DFT results

With rVV10, we obtain for MnPSe4 (P-1) a net magnetization of 0.37 μB per atom. With MS0, we obtain for B2 cobalt monosilicide (+0.5% [001] uniaxial strain) a net magnetization of 0.47 μB per atom. With r2SCAN, we obtain for cubic GdRu$_2$ (Fd$\bar{3}$m) (remark: not the ground state) a net magnetization of 0.10 μB per atom. Experiment gives GdRu2 (phase not stated) a saturation moment per atom of 2.12 μB. Calculations on LaFeCo2 (R-3m) with optB86b-vdW yield a net magnetization of 0.92 μB per atom. Calculations on orthorhombic La$_2$Mn$_2$O$_3$Te$_2$ (Immm) with HSE06 yield a net magnetization of 0.00 μB per atom. With MS-PBEl, we obtain for SrFe2S4 (I4/m) (on the lattice of BaFe2S4) a net magnetization of 0.00 μB per atom. Calculations on trigonal CoNi$_3$Pt$_2$ (P3m1) with LDA yield a net magnetization of 0.67 μB per atom. Calculations on tetragonal Y$_4$Fe$_4$B$_3$C (I4mm) with HSE06 yield a net magnetization of 0.63 μB per atom. With N12-SX, we obtain for tetragonal MnFeS$_2$ (P$\bar{4}$m2) (remark: doubtful) a net magnetization of 0.25 μB per atom. With HSE06, we obtain for D03 Fe$_3$Ga a net magnetization of 2.21 μB per atom. Calculations on ZrVO4 (Pc) with MVS yield a net magnetization of 0.17 μB per atom. With PBEsol, we obtain for MnPt4 (I4/m) (remark: not the ground state) a net magnetization of 0.83 μB per atom. Calculations on orthorhombic TiFe$_2$Co$_2$Au (Imm2) (-1% (001) biaxial strain) with PBEsol (remark: doubtful) yield a net magnetization of 0.98 μB per atom. Calculations on tetragonal Fe$_6$PbSi (P4/mmm) with PBEsol yield a net magnetization of 1.44 μB per atom. Calculations on orthorhombic MnAs$_2$ (Pnnm) with HSE06 yield a net magnetization of 1.53 μB per atom. With WC, we obtain for orthorhombic V$_2$Cu$_3$Pd$_3$ (C222) (remark: not the ground state) a net magnetization of 0.26 μB per atom. Calculations on cubic MnFeAl$_2$ (Fm$\bar{3}$m) with WC yield a net magnetization of 0.66 μB per atom. In experiments on MnFeAl2 (alloy, Pm-3m), the saturation moment per atom is 0.4725 μB (5 K, vibrating sample magnetometry). With OFR2, we obtain for tetragonal Fe$_6$ZnGe (P4/mmm) (-0.8% (001) biaxial strain) a net magnetization of 1.77 μB per atom. With PBEsol, we obtain for rhombohedral VGaF$_6$ (R$\bar{3}$) (+0.75% (0001) biaxial strain) a net magnetization of 0.25 μB per atom. Calculations on orthorhombic NiSbO$_2$ (C222$_1$) (+1% [100] uniaxial strain) with r2SCAN yield a net magnetization of 0.26 μB per atom. With WC, we obtain for cubic ErPdCu$_4$ (F$\bar{4}$3m) a net magnetization of 0.42 μB per atom. Calculations on tetragonal AgFeSe$_2$ (I$\bar{4}$2d) (at the lattice parameters of AgFeS$_2$) with AM05 yield a net magnetization of 0.00 μB per atom. Calculations on orthorhombic CsRbNiO$_2$ (Cmcm) with r2SCAN+rVV10 yield a net magnetization of 0.40 μB per atom. With r2SCAN, we obtain for tetragonal SrMn$_2$Bi$_2$ (I4/mmm) (pressure: 0.5 GPa) a net magnetization of 0.00 μB per atom.